HSE06 hybrid DFT run on Pb3CdSe2Te2 (space group R-3m) finished: computed band gap = 1.0 eV
HSE06 hybrid DFT run on HfIr3 (space group Pm-3m), at 2 GPa finished: bulk modulus = 318 GPa [observed: HfIr3 (Pm-3m) at ambient pressure: bulk modulus = 297.9 GPa (sound velocity)]